Computed values

compound & symmetry & case & observed & theory & remark & result \\
\hline
monoclinic NaO₃Ru & P2₁/c & - & - & DFT (PBEsol) & - & shear modulus (Hill average) 11.93 GPa; Young's modulus (Hill average) 32.24 GPa; Poisson's ratio (Hill average) 0.351; longitudinal speed of sound in a polycrystal 3.989 km/s; transverse speed of sound in a polycrystal 1.911 km/s; elastic Debye temperature 246.5 K \\
orthorhombic CMo₃ & Pnma & - & - & DFT (r2SCAN) & - & volume 12.8 Å³/atom \\
rhombohedral Eu₄In₃Mg & R3̄m & - & - & PET-OMat-S (machine-learned potential) & - & elastic constant C44 13.43 GPa; Poisson's ratio (Hill average) 0.283; longitudinal speed of sound in a polycrystal 2.815 km/s; transverse speed of sound in a polycrystal 1.547 km/s; elastic Debye temperature 163.1 K \\
C4H9PO4Se & Pc & at 4 GPa & - & PBEsol+D3(BJ) & - & calculated smallest direct gap 3.768 eV \\
cubic copper manganite & Fd3̄m & collinear uudd ordering & - & MS2 & - & net magnetic moment 0.00 μB/atom \\
Hf2CrZn & P4/mmm & - & - & DFT (PBEsol) & - & bulk modulus 135 GPa \\
monoclinic HfO₄V & C2/m & +0.8% equibiaxial strain in (001) & - & mBEEF & - & net magnetic moment 0.17 μB/atom \\
Rb2LiRhF6 & Fm-3m & - & - & hybrid DFT (HSE06) & doubtful & hole mass (harmonic mean over directions) 6.072 m_e \\
trigonal B₂C₈HgN₈ & P3̄m1 & in the unit cell of ZnB₂C₈N₈ & - & r²SCAN+D3(BJ) & - & calculated smallest direct gap 4.774 eV \\
orthorhombic CuLa₂NiSi₄ & Amm2 & +2.4% biaxial strain in (001), no Poisson relaxation & - & MACE-MPA-0 (machine-learned potential) & - & energy relative to the unstrained cell 12.45 meV/atom; mean in-plane stress, positive in tension 4.292 GPa \\
trigonal C₂Si₃Sn & P3m1 & +1.5% equibiaxial strain in (0001) & - & hybrid DFT (HSE06) & - & density of states within about 0.4 eV of the Fermi level 0.066 states/eV per atom; energy relative to the unstrained cell 6.364 meV/atom; mean in-plane stress, positive in tension 4.372 GPa \\
tetragonal sulphur & I4/mmm & - & - & r²SCAN+rVV10 & - & density of states within about 0.2 eV of the Fermi level 0.313 states/eV per atom; mean Fermi velocity 9.192 10⁵ m/s \\
rhombohedral Co₃NiRu₃ & R3m & - & - & PET-OMat-S (machine-learned potential) & - & volume 12.3 Å³/atom \\
rhombohedral STeZn₂ & R3m & - & - & optPBE-vdW & - & volume 25.0 Å³/atom \\
monoclinic AuPd₃Ta₄ & Pm & - & - & DFT (PBEsol) & - & volume 16.5 Å³/atom \\
orthorhombic mercury(II) metavanadate & Amm2 & - & - & DFT (PBEsol) & doubtful & hole mass (harmonic mean over directions) 2.776 m_e \\
tetragonal Al₄GdIn₂Y & P4/mmm & - & - & DFT (PBEsol) & - & lattice constant a 4.378 Å; lattice constant c 8.574 Å; density 5.899 g/cm³; mean distance to the nearest neighbour 3.063 Å \\
tetragonal Ge₂LaTa₂ & I4/mmm & - & - & PET-OMAD-S (machine-learned potential) & - & lowest optical phonon at the zone centre (negative if imaginary) 110.0 cm⁻¹ \\
trigonal C₃MoSiTi & P3m1 & - & - & LAK & - & volume 12.4 Å³/atom \\
monoclinic Cu₄Pb₂SSeTe₄ & Cm & - & - & hybrid DFT (HSE06) & - & density of states within about 0.4 eV of the Fermi level 0.227 states/eV per atom \\
rhombohedral zinc carbodiimide & R3̄m & ε_[11̄00] = +2%, uniaxial & unstrained ZnCN2 (I-42d): volume 13.16 Å³/atom (293 K, diffraction) & rev-vdW-DF2 & - & volume 10.8 Å³/atom \\
CoNi5 & P-62m & -1% biaxial strain in the (0001) plane & - & DFT (r2SCAN) & - & volume 10.4 Å³/atom \\
orthorhombic AuCdY₄Zn₂ & Pmm2 & +0.75% equibiaxial strain in (100) & - & DFT (PBEsol) & - & volume 22.8 Å³/atom \\
HfRuRhIn & P4/nmm & - & - & DFT (r2SCAN) & doubtful & density of states within about 0.4 eV of the Fermi level 0.211 states/eV per atom \\
cubic H₆PdRb₂ & Fm3̄m & -0.5% equibiaxial strain in (001) & - & LDA+SOC & - & energy relative to the unstrained cell 0.071 meV/atom; mean in-plane stress, positive in tension -0.146 GPa \\
monoclinic Cd₂MgTe₃ & Cc & ε_[010] = -0.5%, uniaxial & - & mBJ & - & calculated band gap 2.24 eV \\
hexagonal Al₂IrMg₄Pt & P6̄m2 & -2% equibiaxial strain in (0001) & - & PET-OMAD-S (machine-learned potential) & - & energy relative to the unstrained cell 9.917 meV/atom; mean in-plane stress, positive in tension -4.676 GPa \\
orthorhombic CuLa₃ & Cmcm & - & - & DFT-LDA & - & density of states within about 0.2 eV of the Fermi level 1.245 states/eV per atom \\
monoclinic Ni₄Sc₃Zn₂ & C2/m & in the unit cell of Sc₃Pd₄Zn₂ & - & vdW-DF & - & density of states within about 0.2 eV of the Fermi level 0.711 states/eV per atom \\
Pd5AuSb & P4/mmm & - & - & SCAN & - & formation energy -0.27 eV/atom \\
orthorhombic CaI₃In & Cmcm & - & - & vdW-DF3-opt1 & - & volume 37.9 Å³/atom \\
tetragonal Co₂GeMg₂ & P4/mbm & - & - & SevenNet-l3i5 (machine-learned potential) & - & elastic constant C44 36.22 GPa; Poisson's ratio (Hill average) 0.368; longitudinal speed of sound in a polycrystal 4.910 km/s; transverse speed of sound in a polycrystal 2.246 km/s; elastic Debye temperature 305.7 K \\